DFT results

W₂MoS₃Se₃ [No. 8], ultrathin sheet, 1 layer by PBE+D3(BJ) (remark: doubtful) => VBM depth below vacuum 5.27 eV
NiRu [No. 123], (101) surface, 10.5 Å film by AM05 => computed band-gap energy 0.00 eV
hexagonal NbB₂, tantalum substituting for niobium (TaNb), under +1.2% of biaxial strain in the (0001) plane, 1 in 8 by rev-vdW-DF2 (remark: doubtful: it includes the strain energy of another functional's geometry) => ΔE_sub 0.17 eV
ZrO₂ [No. 29] by r2SCAN+rVV10 => atomic volume 11.3 A^3/atom [experiment: volume 11.28 Å³/atom (diffraction)]